Task: estimate the GW (G0W0 from PBEsol) result for In2GaP3 (space group Imm2) (+1.5% [100] uniaxial strain, lateral dimensions fixed).
Answer: theoretical band gap 1.56 eV

Task: estimate the PBE+D3(BJ) result for BeZnO2 (space group P3m1).
Answer: theoretical band gap 2.18 eV

Task: estimate the DFT (PBEsol) result for VMoGeSi3 (space group Amm2) (at 4.5 GPa).
Answer: theoretical band gap 0.00 eV

Q: What does HSE03 give for ordered Ba0.5Ca0.5TiO3 (space group Fm-3m)?
A: The theoretical band gap is 3.06 eV.

Q: What does PBE0@PBE give for Na4SnO4 (space group P-1) (+2% [001] uniaxial strain, lateral dimensions fixed)?
A: The theoretical band gap is 4.34 eV.

Task: estimate the PBE+D3(BJ) result for K4SrSe2F2 (space group P4/mmm).
Answer: theoretical band gap 1.22 eV

Task: estimate the HSE06@PBE result for monoclinic HfO2 (space group P2_1/c) (ε_[100] = +1.5%, uniaxial).
Answer: theoretical band gap 5.75 eV
In experiments on unstrained HfO2 (monoclinic, P21/c), the band gap is 6.0 eV (approximate).

Task: estimate the DFT (r2SCAN) result for Zr2NbWC4 (space group C2/m) (ε_[100] = +2.4%, uniaxial).
Answer: theoretical band gap 0.00 eV

Q: What does SCAN give for cubic CsPbCl3?
A: The theoretical band gap is 2.26 eV.

Task: estimate the TASK result for ZrPtS2Se2 (space group C2/m).
Answer: theoretical band gap 0.22 eV

Q: What does DFT-LDA give for tetragonal Nb5Ge3 (-4.5% biaxial strain in (110), no Poisson relaxation)?
A: The theoretical band gap is 0.00 eV.
In the lab, unstrained Nb5Ge3 (I4/mcm) shows a band gap of 0 eV (a metal, no gap).

Task: estimate the DFT (PBE) result for InAl3As4 (space group R3m) (+1.6% biaxial strain in the (0001) plane).
Answer: theoretical band gap 0.71 eV

Task: estimate the DFT (r2SCAN) result for WTi2SiO8 (space group Pm).
Answer: theoretical band gap 0.00 eV

Task: estimate the LDA (VWN) result for PtGe (space group F-43m).
Answer: theoretical band gap 0.00 eV
Experiment gives PtGe (Pnma) a band gap of 0 eV (a metal, no gap).

Q: What does DFT (PBE) give for GaY3N4 (space group P-43m)?
A: The theoretical band gap is 0.42 eV.

Q: What does DFT-LDA give for ordered Sn0.25Si0.25Ge0.5 (space group P3m1) (biaxial ε_∥ = -0.75%, (0001) plane)?
A: The theoretical band gap is 0.00 eV.